Computed values

Calculations on VRuSb in #216 (keeping the VFeSb lattice) with GGA-PBEsol yield a v_L (polycrystal) of 6.324 km/s, a shear sound speed (polycrystalline) of 2.462 km/s and an elastic-constant Debye temperature T_D of 332.5 K.

Calculations on NaGaAs in #12 (shear strain of +3.38% between the [001] and [010] directions) with r²SCAN (remark: without LO-TO splitting) yield a maximum zone-center phonon frequency (no LO-TO splitting) of 263 cm⁻¹.

In experiments on unstrained Fe2CoSi (inverse Heusler Xa (Hg2CuTi type), F-43m), the saturation moment per atom is 1.248 μB. With AM05, we obtain for Fe2CoSi in #216 (keeping the Fe2CoGe lattice) a net magnetic moment μ of 1.23 μB per atom.

Calculations on Sc2SbSe in #166 with LDA yield a lowest optical phonon frequency at Γ (imaginary shown as negative) of 150.0 cm⁻¹.

With HSE06, we obtain for NaZr2N3 in P-3m1 a theoretical VBM–CBM gap of 2.82 eV.

With DD-r2SCANH, we obtain for BaZnO2 in #63 a theoretical lowest direct bandgap of 4.915 eV.

With r²SCAN, we obtain for Ba3SnS4 in #25 an effective mass of electrons of 0.69 mₑ.

With HSE06, we obtain for Cs5F4Cl in #12 (shear strain of +2.25% between the [100] and [010] directions) a theoretical lowest direct bandgap of 6.537 eV.

Calculations on Ti6Al3C2N in Cm (+2.4% biaxial strain in the (010) plane, other dimensions held) with r²SCAN (remark: without LO-TO splitting) yield a maximum zone-center phonon frequency (no LO-TO splitting) of 671 cm⁻¹.

With PET-MAD-S 1.6 (machine-learned potential), we obtain for Sr2OPo in #129 (shear strain of +1.5% between the [001] and [110] directions) a strain energy of 0.177 meV per atom and a shear stress σ_s of 0.179 GPa.

Calculations on ZnAg3 in #47 with r²SCAN yield a density of 9.792 g/cm^3, a mean NN distance of 2.809 angstrom, a lattice constant a of 2.857 angstrom, a lattice parameter b of 4.043 angstrom, a unit-cell parameter c of 5.711 angstrom and a mean bond length between the Zn site and its 12 nearest neighbours of 2.843 angstrom.

Calculations on Y4PdZn in #123 with OFR2 yield a N(E) within ~0.2 eV of E_F of 1.127 states/eV per atom.